* Fe5CoNi4 (P2/m), +1% biaxial strain in the (001) plane: GGA-PBEsol a-axis length 4.357 Å, b-axis length 2.485 Å, cell parameter along the c axis 10.18 Å, crystallographic density Dx 8.728 g/cm^3, ⟨dNN⟩ 2.468 Å, min. Ni–1NN distance 2.468 Å
* Ti2Nb3VN6 (#8), (001) biaxial strain, ε = -2%: r²SCAN density of states N(E) averaged over approximately EF ± 0.4 eV 0.424 states/eV per atom
* rock-salt AgCl (Fm-3m), -1.6% uniaxial strain along [001]: B3PW91 calculated energy band gap 2.18 eV [measured: unstrained AgCl (Fm-3m): band gap = 3.0 eV]
* ZrO2 (Pca21): optB86b-vdW (remark: doubtful: it includes the strain energy of another functional's geometry) formation energy -3.69 eV atom⁻¹ [measured: ZrO2 (phase not stated): formation enthalpy = -1090 kJ/mol (298 K)]
* LaInO3 (lanthanum indate) (#167): r2SCANh calculated lowest direct band-gap energy E_dir 4.497 eV
* SnSiO4 (Cmmm), +1.6% uniaxial strain along [100], other dimensions held: GGA-PBEsol strain energy per atom 3.678 meV per atom, applied uniaxial stress (σ > 0 for tension) 7.838 GPa
* WO3 (P4/nmm), -1% biaxial strain in the (100) plane: GGA-PBEsol (remark: doubtful) electron band mass 0.24 m_0 [measured: unstrained WO3 (P21/c): electron mass = 0.9 m_e (298 K, approximate value)]
* alpha-BaSnP2O8, under uniaxial strain of -1.5% in the [010] direction: MACE-MPA-0 (machine-learned potential) strain energy per atom 1.500 meV per atom, applied uniaxial stress (σ > 0 for tension) -2.138 GPa
* In2AlP2As (#156), +3% biaxial (0001) strain at constant perpendicular cell length: AM05 electron band mass 0.04 m_0
* SrCaAsBr (#123): WC (remark: without LO-TO splitting) highest Γ-point phonon frequency 178 cm^-1
* alpha-Ga4GeO8, +4.5% [010]/[001] shear strain: GGA-PBEsol electron band mass 0.26 m_0
* Nb (niobium) (#229), at 2 gigapascals: BLYP density of states N(E) averaged over approximately EF ± 0.2 eV 1.630 states/eV per atom, Fermi-surface average of vF 5.282 10⁵ m/s
* CsKHCl (#99): DFT-LDA (remark: doubtful: it includes the strain energy of another functional's geometry) formation energy -1.19 eV atom⁻¹
* alpha-HScO2: GGA-PBEsol (remark: without LO-TO splitting) highest Γ-point phonon frequency 2898 cm^-1
* WMo3Se8 (#187), (0001) biaxial strain, ε = +0.5%: DFT-LDA strain energy per atom 0.594 meV per atom, half-trace of the in-plane stress tensor (compression negative) 1.172 GPa
* LiMnO2 (lithium manganese(III) oxide) (#70), (001) biaxial strain, ε = -1.5%: SevenNet-0 (machine-learned potential) cell volume per atom 9.6 Å^3/atom [measured: unstrained LiMnO2 (Pmmn): volume = 9.17 Å³/atom (diffraction)]